Computed values

LAK gives InSb2S4Cl (space group C2/m, #12) (structure from r2SCAN with the rVV10 vdW correction) a calculated bandgap energy of 2.0 eV. Measurements on it find a band gap of 1.8 eV (UV-vis diffuse reflectance).
r2SCAN gives monoclinic samarium niobate (remark: 4f levels left out) a calculated bandgap energy of 4.2 eV. In experiments on SmNbO4 (C2/c), the band gap is 4.95 eV (monoclinic fergusonite, powder, UV-vis diffuse reflectance).
r2SCAN+rVV10 predicts that ZnS2 (zinc disulfide) (space group Pa-3, #205) has a calculated bandgap energy of 1.8 eV. When ZnS2 (Pa-3) is measured, the band gap is 2.7 eV.
r2SCANh gives Cd4P2I3 (space group Pbca) (on the r2SCAN+rVV10 structure) a calculated bandgap energy of 2.5 eV.
BLYP gives cotunnite-type CaH2 (space group Pnma) a calculated bandgap energy of 3.3 eV.
r2SCAN+D4 predicts that ZnMoO4 (zinc molybdate) (space group P-1, #2) has a calculated bandgap energy of 3.9 eV. When it is measured, the optical gap is 3.96 eV (roughly, as the cut-off of a 2 mm thickness, at an unstated temperature, by optical transmission, on a single crystal).
PBE0 gives α-copper(I) azide a calculated bandgap energy of 4.1 eV. In the lab, CuN3 (I41/a) shows a band gap of 4.17 eV.
r2SCANh gives rocksalt vanadium monoxide a calculated bandgap energy of 2.9 eV.